Compound & Symmetry & Case & Method & Remark & Result & measured \\
\hline
Sr2HfZrS5O & Cm & - & MACE-MPA-0 (machine-learned potential) & doubtful: the cell and its end members may not have kept one structure & energy of mixing from Sr2HfZrO6 and Sr2HfZrS6 in the I4/m structure 18.95 meV/atom & - \\
Ga$_{2}$Al$_{2}$P$_{3}$Cl$_{3}$ (100) surface & #5 & 10.2 Å film & DFT (PBEsol) & - & electron affinity 4.21 eV & - \\
MnFe$_{2}$Ge & #166 & neutral missing Mn atom (v$_\text{Mn}$), 32-atom cell & DFT (PBE) & - & mean outward shift of the defect site's first shell of neighbours 0.030 Å; largest shift of a host atom 0.070 Å & - \\
HfTi$_{2}$N$_{3}$ (10$\bar{1}$0) surface & #164 & 5.4 Å film & DFT (PBE) & - & work function 4.11 eV & - \\
ordered Ga$_{0.5}$Al$_{0.5}$P (11$\bar{2}$0) surface & #160 & 9.6 Å film & PW91 & - & electron affinity 4.58 eV & - \\
6H-perovskite Ba$_{3}$CaRu$_{2}$O$_{9}$ & - & - & AM05 & - & largest spin moment on one atom 1.175 μB & - \\
LuAl$_{3}$O$_{6}$ & #8 & neutral missing O atom (v$_\text{O}$) (site 3 of 6), 30-atom cell & DFT (PBE) & - & mean outward shift of the defect site's first shell of neighbours -0.016 Å; largest shift of a host atom 0.167 Å & - \\
nickel disulphide (NiS$_{2}$) & #62 & (001) facet, 11.1 Å film & DFT (PBE) & - & work function 5.14 eV & - \\
SnSSe & #12 & two-dimensional (2D) nanosheet, 2 layers & PBE+D3(BJ) & - & mean distance to the nearest neighbour 2.626 Å; height between the outermost atoms 9.190 Å; mean spacing of the layers 5.943 Å & - \\
FePdSn$_{2}$Pb$_{2}$ & #5 & - & DFT (PBEsol) & - & density 10.79 g/cm³; mean distance to the nearest neighbour 2.827 Å; lattice constant a 8.717 Å; lattice constant b 6.634 Å; lattice constant c 5.672 Å; β of the conventional cell 130.2 ° & - \\
Sr$_{4}$HfZrTi$_{2}$O$_{12}$ & #139 & - & MACE-MPA-0 (machine-learned potential) & - & volume 13.4 Å³ per atom & - \\
cobalt monogermanide (CoGe) & #221 & - & DFT (PBEsol) & - & lattice constant a 2.882 Å; density 9.124 g/cm³; mean distance to the nearest neighbour 2.496 Å; mean distance from Ge to its 8 nearest neighbours 2.496 Å & CoGe (Ni3Sn4 type, C2/m): density = 8.24 g/cm³ (pycnometric) \\
TaMoSSe3 & P3m1 & Br substituting for S, 1 in 4 & DFT (PBE) & doubtful: it includes the strain energy of another functional's geometry & substitution energy 0.86 eV & - \\
rutile VO2 & P42/mnm & - & PET-OMat-S (machine-learned potential) & - & volume 10.3 Å³ per atom & volume = 9.77 Å³/atom (diffraction) \\
metallic silver (Ag) & - & - & WC & - & volume 16.7 Å³ per atom & volume = 17.06 Å³/atom (diffraction) \\
In6PSb5 & P-3m1 & (10-10) surface, 3.7 Å film & DFT (PBE) & - & surface energy 0.34 J/m² & - \\